Q: What does GGA-PBE give for Pt3S4 (space group Fd-3m) (remark: doubtful: it includes the strain energy of another functional's geometry)?
A: The ΔHf is -0.28 eV/atom.

Task: estimate the GGA-PBE result for ZrTa2RuCo (space group P4/mmm).
Answer: magnetization M 0.00 μB per atom

Q: What does mBJ give for YTaO4 (space group P-4m2) (under 10 GPa)?
A: The theoretical bandgap energy is 3.81 eV.
Measurements on YTaO4 (phase not stated) at ambient pressure find an optical gap of 5.0 eV (luminescence excitation spectrum).

Task: estimate the PET-OMAD-S (machine-learned potential) result for In2AlPAs2 (space group Cm).
Answer: ΔHf -0.29 eV/atom

Q: What does PET-OMat-S (machine-learned potential) give for InAlN2 (space group R-3m) (remark: without LO-TO splitting)?
A: The highest-frequency Γ mode without LO–TO splitting is 584 cm-1.

Task: estimate the MACE-MPA-0 (machine-learned potential) result for HfZr3O8 (space group P4/mmm).
Answer: atomic volume 11.3 Å^3/atom

Q: What does PBE+D3(BJ) give for an isolated sheet of PbBrI?
A: The average electron effective mass is 0.31 m_e.

Task: estimate the GGA-PBEsol result for Li2AuGa (space group F-43m).
Answer: atomic volume 14.5 Å^3/atom
In experiments on Li2AuGa (F-43m), the volume is 14.81 Å³/atom (diffraction).

Q: What does SevenNet-0 (machine-learned potential) give for LaBiAl2O6 (space group P4/mmm) (remark: without LO-TO splitting)?
A: The highest-frequency Γ mode without LO–TO splitting is 680 cm-1.

Q: What does EAM (force field) give for L10 CoNi?
A: The total energy with respect to the R-3m-ordered phase is 28.60 meV atom⁻¹.

Q: What does LDA give for WMoSe2Te2 (space group Cm) (uniaxial [010] strain of -2.4%)?
A: The average electron effective mass is 0.49 m_e.

Task: estimate the revTPSS result for WMoN2 (space group Pmm2) (+1% biaxial strain parallel to (010)).
Answer: atomic volume 10.3 Å^3/atom

Task: estimate the PBE+D3(BJ) result for Ag2Ga2SSe3 (space group P3m1).
Answer: ΔHf -0.08 eV/atom

Task: estimate the GGA-PBE result for LiPS3 (space group C2/m).
Answer: atomic volume 22.1 Å^3/atom
In experiments on it, the volume is 20.67 Å³/atom (diffraction).

Q: What does GGA-PBE give for an isolated sheet of PbCdBr4 (in-plane strain: -0.5%, biaxial)?
A: The ionization potential (IP) is 6.75 eV.

Q: What does EAM (force field) give for CoNiAl (space group P3m1) (remark: doubtful: it relaxed to a cell whose proportions differ from the given one's by over 8%)?
A: The arithmetic mean of the Voigt and Reuss shear moduli is 37.02 GPa, the aggregate Young's modulus Y (VRH) is 97.45 GPa, the elastic stiffness c11 is 150.5 GPa, the elastic stiffness c12 is 64.06 GPa, the elastic stiffness c13 is 49.80 GPa and the elastic stiffness c33 is 167.2 GPa.

Q: What does GGA-PBEsol give for ZrGeSi (space group C2/c)?
A: The D(E) averaged from about 0.2 eV below to about 0.2 eV above EF is 0.327 states/eV per atom.

Q: What does GLLB-SC give for Mo4Se3Te5 (space group Pm) (remark: doubtful)?
A: The average electron effective mass is 0.53 m_e.

Task: estimate the r2SCAN+rVV10 result for Co4AgCu3 (space group I4/mmm) (uniaxial [001] strain of +2.4%).
Answer: magnetization M 0.93 μB per atom

Task: estimate the HSE06 result for Mn2AsBr (space group P3m1) (at 4 GPa).
Answer: magnetization M 0.00 μB per atom

Task: estimate the RPBE result for an isolated sheet of RuTiCl6.
Answer: ionization potential (IP) 5.80 eV

Q: What does PBE+U give for Ba3FeV2O9 (space group P63/mmc)?
A: The theoretical lowest unoccupied minus highest occupied band energy on the Brillouin-zone sampling grid (can exceed the band gap, 0 if smaller than 0.1 eV) is 1.38 eV.

Task: estimate the GGA-PBEsol result for a sheet of FePTe3 (+4% uniaxial strain in its plane, at right angles to a shortest lattice vector).
Answer: energy relative to the unstrained structure 11.48 meV atom⁻¹ and uniaxial stress (tension positive) 2.355 N/m

Task: estimate the GGA-PBEsol result for Be2YN2Cl (space group P-6m2) (+0.8% biaxial strain parallel to (0001)).
Answer: average electron effective mass 1.04 m_e